- CoIn$_2$ (Fddd, No. 70), (100)-oriented surface, 7.7 Å slab: HSE06 magnetization M 0.55 Bohr magnetons per atom
- Sc$_5$MnCu$_4$ (P4/mmm, No. 123), (110)-oriented surface, 9.0 Å slab: HISS (remark: doubtful) magnetization M 0.28 Bohr magnetons per atom
- TiCr$_3$Te$_8$ (R$\bar{3}$m, No. 166), isolated sheet, 1L nanosheet: HSE06 magnetization M 0.65 Bohr magnetons per atom
- SrNi2F6 (P-31m), (11-20) surface, 5.2 Å film: r2SCAN magnetization M 0.44 Bohr magnetons per atom
- potassium hexafluoroosmate(V) (R$\bar{3}$m, No. 166): LDA magnetization M 0.38 Bohr magnetons per atom
- Co$_6$Zn$_2$C (P4/mmm, No. 123): optPBE-vdW magnetization M 0.65 Bohr magnetons per atom
- ScFeAl2 (P4/mmm), (110) surface, 4.1 Å film: rMS-RPBEl magnetization M 0.48 Bohr magnetons per atom
- VIr2 (I41/amd), (101) surface, 11.2 Å film: PBEsol magnetization M 0.03 Bohr magnetons per atom
- Cs2MnSnTe4 (Fddd): PBEsol magnetization M 0.62 Bohr magnetons per atom
- Co$_5$Si (P4/mmm, No. 123), (101)-oriented surface, 7.4 Å slab: HSE06 magnetization M 1.43 Bohr magnetons per atom
- LiCrGe2O6 (C2/c), (001) surface, 10.2 Å film: LDA+U magnetization M 0.30 Bohr magnetons per atom
- europium dicarbide (I4/mmm, No. 139): HISS magnetization M 2.33 Bohr magnetons per atom; vs measured: EuC2 (C2/c): saturation moment per atom = 2.233 μB (ceramic, 2.5 K, vibrating sample magnetometry up to 14 T)